Calculated properties

Measurements on CdTe (F-43m) find a volume of 34.01 Å³/atom (diffraction). Within PET-MAD-S 1.6+D3(BJ) (machine-learned potential), CdTe (P6222) is found to have a cell volume per atom of 30.7 Å^3/atom.